Computed values

[DFT-PBEsol] V3B4 [Immm]: volume = 8.3 Å³/atom; vs lab value: volume = 8.62 Å³/atom (295 K, diffraction)
[r²SCAN+rVV10] rhombohedral NaFe₂IO₆ [R3, #146]: volume = 11.8 Å³/atom
[MACE-MPA-0 (machine-learned potential)] Hf2VPd2 [I4/mmm]: volume = 17.4 Å³/atom
[DFT-r2SCAN] V2Rh3 [Immm], at 12 GPa: volume = 13.0 Å³/atom
[DFT-PBEsol] rhombohedral LiGeP [R3m, #160]: volume = 18.4 Å³/atom
[DFT (LDA)] orthorhombic YHfTiIr₂ [F222, #22]: volume = 19.6 Å³/atom
[rVV10] trigonal TiPt₂Se₄Te₂ [P3̄m1, #164], +2% axial strain in the [112̄0] direction: volume = 24.1 Å³/atom
[HSEsol] orthorhombic Cs₂KMoBr₃F₃ [Fmm2, #42]: volume = 27.8 Å³/atom
[Hartree-Fock] Cu2AlGaI8 [C2]: volume = 51.1 Å³/atom
[SevenNet-l3i5+D3(BJ) (machine-learned potential)] orthorhombic HgMg₃Te₄ [Amm2, #38], -1% axial strain in the [001] direction: volume = 33.6 Å³/atom
[DFT-r2SCAN] orthorhombic TiW [Cmmm, #65]: volume = 16.1 Å³/atom
[SCAN+rVV10] orthorhombic Ga₅AlAs₄Sb₂ [Pmm2, #25]: volume = 24.5 Å³/atom
[DFT-r2SCAN] monoclinic CsRb₂Ir₃S₆ [Cm, #8]: volume = 21.7 Å³/atom
[DFT (LDA)] B2 YZn [Pm3̄m, #221], pressure: 2 GPa: volume = 20.4 Å³/atom; vs lab value: YZn (Pm-3m) at ambient pressure: volume = 22.56 Å³/atom (diffraction)
[DFT-r2SCAN] tetragonal LaCo₂B₂ [I4/mmm, #139], -3% equibiaxial strain in (001): volume = 12.8 Å³/atom
[DFT-r2SCAN] LaYCN2O2 [P3m1]: volume = 15.3 Å³/atom